First-principles data

Na9Fe4VMo5O28 [R3m]
functional: r²SCAN+U
bulk modulus: 72 GPa

Sn3InMgCs3 [No. 11], ISPIN = 1
functional: DFT-r2SCAN
volume: 46.7 Å³ per atom

Ga8Fe4Sc [No. 139]
functional: DFT-r2SCAN
largest atomic moment: 2.27 μB
magnetisation: 0.51 T
size of the spin polarisation at Fermi level: 35 %
lead of parallel spins over the best other order: 15 meV per magnetic atom

Ni2In-type GaNiMn
functional: DFT-r2SCAN
bulk modulus: 139 GPa
measured: bulk modulus 93.7 GPa (hexagonal, low-pressure, 300 K, synchrotron powder XRD in diamond anvil cell)

Mg2Pd2H [Cmce], (001) surface
functional: DFT-PBEsol
work function: 4.20 eV

AlMn4F15 [No. 15]
functional: r²SCAN+U
bulk modulus: 31 GPa

Cu4Mn3Te [No. 38]
functional: DFT-r2SCAN
density: 7.75 g/cm³
energy above competing phases: 235 meV/atom
cohesive energy: 3.40 eV/atom
states at Fermi level: 0.23 per eV per atom

Ni2Co2SeS7 [P1], double counting: fixed, bands: r2scan, kelvin: 600
functional: r²SCAN+DMFT at 600 K with a fixed double counting
magnetic ions' share of the states at the poorer edge of the gap by DMFT, taken as 0 if there is no gap or a wide band sets it: 0.00 %